Computed values

Formula	Space group	System	Functional	Remark	Volume [Å³/atom]	measured
Li₂CaGeO₄	I4̄2m, No. 121	-	r2SCAN+rVV10	-	11	volume 10.89 Å³/atom (diffraction)
Sc₂Ge₂Te₅	P3̄m1, No. 164	-1% biaxial strain in the (0001) plane	r2SCAN+rVV10	-	28	-
Ga₂AlN₃	I4̄m2, No. 119	-	RPBE	-	12	-
La₃Mn₃Al₂C₂	P4̄m2, No. 115	-	DFT (PBEsol)	-	19	-
MnCoF₄	Cmm2, No. 35	-1.6% uniaxial strain along [010]	DFT (PBE)	-	13	-
TaVP₂	P4/mmm, No. 123	-	r2SCAN meta-GGA	not the ground state; doubtful	16	-
Hf₂S₃O	P2₁, No. 4	-2.4% biaxial strain in the (100) plane	PET-MAD-S 1.6 (machine-learned potential)	-	18	-
Cd₈S₄Se₃Te	Pm, No. 6	+2% uniaxial strain along [001]	DFT (PBE)	-	29	-
HfGeTi2O8	Pmm2	-1% biaxial strain in the (001) plane	rVV10	-	11	-
In₂Ga₃AlP₆	Cm, No. 8	at 3 GPa	PET-OMAD-S (machine-learned potential)	-	19	-
MgBi	P-6m2	-2% biaxial strain in the (0001) plane	DFT (PBEsol)	-	26	-
HfVS4	P-4m2	-	DFT (PBE)	-	19	-